According to DFT (PBEsol), TiNbSi4 (space group I4/mmm) (on the lattice of ScNbSi4) has a density of states within about 0.2 eV of the Fermi energy of 0.755 states/eV per atom.
According to PET-OMat-S (machine-learned potential), NbZrN2 (space group P-6m2) (remark: without LO-TO splitting) has a maximum zone-center phonon frequency (no LO-TO splitting) of 632 cm⁻¹.
According to MACE-MPA-0+D3(BJ) (machine-learned potential), anti-La2O3-type Mg3Sb2 ((0001) biaxial strain, ε∥ = -2.25%, ε⊥ = 0) has a lowest q = 0 optical phonon frequency ν_opt (minus sign if imaginary) of 75.25 cm⁻¹.
According to DFT-LDA, ScBN2 (space group Pmm2) (remark: doubtful: it includes the strain energy of another functional's geometry) has an enthalpy of formation of -1.1 eV atom⁻¹.
According to r2SCAN+D3(BJ), AsGaSe2Te (space group R3m) has an enthalpy of formation of -0.3 eV atom⁻¹.
At the DFT (PBE) level, MnGe3Te4 (space group Cmmm) shows an enthalpy of formation of -0.1 eV atom⁻¹.
According to DFT (PBEsol), Ga2InP3 (space group Imm2) (-1% isotropic strain within the (001) plane) has a volume of 21 Å^3/atom.
According to GW (G₀W₀@PBE), ZrGeO4 (space group P-4m2) (with the lattice vectors of ZrTiO4) has a theoretical direct gap Eg,dir of 1.591 eV.
According to rev-vdW-DF2, FeI3 (space group P6_3/mcm) has a density of states within about 0.2 eV of the Fermi energy of 0.854 states/eV per atom, a spin polarisation near the Fermi level of -85.57 % and a largest on-site spin moment of 1.047 μB.
According to DFT (PBEsol), CoPt3Si8 (space group Cmmm) (+3% uniaxial strain along [001]) has a density of states within about 0.4 eV of the Fermi energy of 0.206 states/eV per atom.
According to rev-vdW-DF2, ReTe2 (space group Pa-3) has an enthalpy of formation of 0.2 eV atom⁻¹.
At the DFT (PBE) level, Ge3Si5 (space group Amm2) shows a theoretical bandgap energy of 0.3 eV.
According to DFT (PBEsol), Cu3Ti-type SnCu3 ([001] axis strained uniaxially by -3%) has a density of states within about 0.2 eV of the Fermi energy of 0.254 states/eV per atom, a strain energy Es of 3.663 meV/atom and an axial stress under uniaxial loading (tensile positive) of -2.356 GPa.
At the MACE-MPA-0 (machine-learned potential) level, FeMn (space group P4/mmm) (+2.4% axial strain along [001] at fixed cross-section) shows a strain energy Es of 5.160 meV/atom and an axial stress under uniaxial loading (tensile positive) of 6.382 GPa.
According to revPBE, TiTa (space group Cmmm) (-0.8% uniaxial strain along [100]) has a volume of 18 Å^3/atom.
At the PBE+U level, Rb2CuMnF6 (space group Fm-3m) shows a cell length a of 8.440 Å.
At the HSE06@PBE level, Ba4PtO6 (space group R-3c) shows a theoretical bandgap energy of 3.4 eV.
According to DFT (PBE), BiTiBaNaO6 (space group F-43m) (+2% axial strain along [001] at fixed cross-section) has an avg. NN distance rNN of 2.183 Å, a min. O–1NN distance of 1.974 Å and a distance from oxygen to the furthest atom in its first coordination sphere of 2.143 Å.
At the DFT (PBEsol) level, MnP-type PdGe (space group Pnma) shows a density of states within about 0.2 eV of the Fermi energy of 0.254 states/eV per atom.
At the DFT-LDA level, Zn2SbBr (space group R3m) shows an elastic stiffness c33 of 52.51 GPa and an elastic stiffness c44 of 9.93 GPa.
According to PET-MAD-S 1.6 (machine-learned potential), fluorite CaF2 has a volume of 14 Å^3/atom. Measurements on it find a volume of 13.50 Å³/atom (100 K, diffraction).
According to rev-vdW-DF2, MoSnSe4 (space group P-6m2) (+2.25% isotropic strain within the (0001) plane) has a cell length a of 3.599 Å, a c-axis lattice parameter of 12.55 Å, a calculated density of 6.257 g/cm³, an avg. NN distance rNN of 2.671 Å, a min. Mo–1NN distance of 2.612 Å and a distance from molybdenum to the furthest atom in its first coordination sphere of 2.612 Å.
At the PBE+D3(BJ) level, InScO3 (space group P3m1) shows a lowest q = 0 optical phonon frequency ν_opt (minus sign if imaginary) of 84.09 cm⁻¹.
At the DFT (PBEsol) level, FeTi2La3O9 (space group P4/mmm) shows a volume of 12 Å^3/atom.
According to DFT (PBEsol), TiBaO3 (space group Amm2) (+2.4% isotropic strain within the (001) plane) has a distance from oxygen to the furthest atom in its first coordination sphere of 2.035 Å and a strain perpendicular to the (001) plane of -1.054 %.
According to vdW-DF2, Zn3CdO4 (space group Amm2) (+0.5% isotropic strain within the (001) plane) has a theoretical direct gap Eg,dir of 0.385 eV. As measured, Zn3CdO4 (alloy, P63mc) has a band gap of 2.46 eV (film, near-band-edge luminescence).
At the PBE+D3(BJ) level, SnSSe (space group P-3m1) (+0.5% biaxial strain in the (0001) plane) shows a strain energy Es of 0.479 meV/atom and a mean biaxial stress (tension positive) of 0.630 GPa.
At the PBE+D3(BJ) level, GaIn3Se4 (space group P3m1) (-1.5% axial strain along [1-100] at fixed cross-section) shows a theoretical direct gap Eg,dir of 0.429 eV.
At the PET-OMAD-S (machine-learned potential) level, Sc2CuSnN4 (space group P-6m2) shows a volume of 13 Å^3/atom.
At the MS2 level, Sc3YLu2O9 (space group P3m1) (+3% isotropic strain within the (0001) plane) shows a theoretical direct gap Eg,dir of 4.072 eV.
According to revPBE, NbP (space group P-6m2) has a volume of 16 Å^3/atom.
According to DFT (PBE), AuNi (space group R-3m) (-1% isotropic strain within the (0001) plane) has a cell length a of 2.781 Å, a c-axis lattice parameter of 12.99 Å, a calculated density of 14.64 g/cm³, an avg. NN distance rNN of 2.695 Å, a min. Ni–1NN distance of 2.695 Å and a distance from nickel to the furthest atom in its first coordination sphere of 2.781 Å.